{"compound": "Au2CuAgIn4Te8", "space_group": "Amm2", "system": "(001) plane strained biaxially by +3%", "method": "DFT (PBEsol)", "volume [Å³/atom]": 32.3}
{"compound": "CoCu6Al7", "space_group": "P2/m", "method": "DFT (PBEsol)", "volume [Å³/atom]": 12.6}
{"compound": "Cu4Cd2SiGeS8", "space_group": "Amm2", "method": "DFT (PBEsol)", "volume [Å³/atom]": 19.1}
{"compound": "InGa6P7", "space_group": "R3m", "method": "r2SCAN meta-GGA", "volume [Å³/atom]": 21.0}
{"compound": "ScAuGa", "space_group": "P-6m2", "method": "OFR2", "volume [Å³/atom]": 17.9}
{"compound": "HgPbTe2", "space_group": "P-4m2", "method": "HSE06 hybrid DFT", "volume [Å³/atom]": 41.6}
{"compound": "Ag2Li2TiS4", "space_group": "C2", "method": "DFT (PBEsol)", "volume [Å³/atom]": 20.4}
{"compound": "BaHgAsF", "space_group": "P4/nmm", "system": "at a pressure of 1.5 GPa", "method": "DFT (PBEsol)", "volume [Å³/atom]": 22.1}
{"compound": "MoRu6Co3", "space_group": "P3m1", "method": "DFT (PBEsol)", "volume [Å³/atom]": 12.7}
{"compound": "MnCrB8", "space_group": "P2/m", "method": "r2SCAN meta-GGA", "volume [Å³/atom]": 7.2}
{"compound": "Cd2LaNi", "space_group": "Cmcm", "method": "r2SCAN meta-GGA", "volume [Å³/atom]": 21.7}
{"compound": "C2H7N3O2", "space_group": "P-1", "system": "at a pressure of 1 GPa", "method": "r2SCAN+D4", "volume [Å³/atom]": 7.4, "expt.": "C2H7N3O2 (P-1) at ambient pressure: volume 7.98 Å³/atom (293 K, diffraction)"}
{"compound": "Ba2LaTaO6", "space_group": "R-3", "system": "(11-20) plane strained biaxially by -1.5%", "method": "DFT (PBEsol)", "volume [Å³/atom]": 15.6}
{"compound": "Zr3NiO", "space_group": "Cmcm", "method": "PET-MAD-S 1.6 (machine-learned potential)", "volume [Å³/atom]": 16.1}
{"compound": "ε-molybdenum trioxide", "system": "ε_[100] = +3%, uniaxial", "method": "r2SCAN+rVV10", "volume [Å³/atom]": 12.5, "expt.": "unstrained MoO3 (Pnma): volume 12.69 Å³/atom (diffraction)"}
{"compound": "C18H10Cl2Sb2O4", "space_group": "P21/c", "method": "r2SCAN+D3(BJ)", "volume [Å³/atom]": 11.7}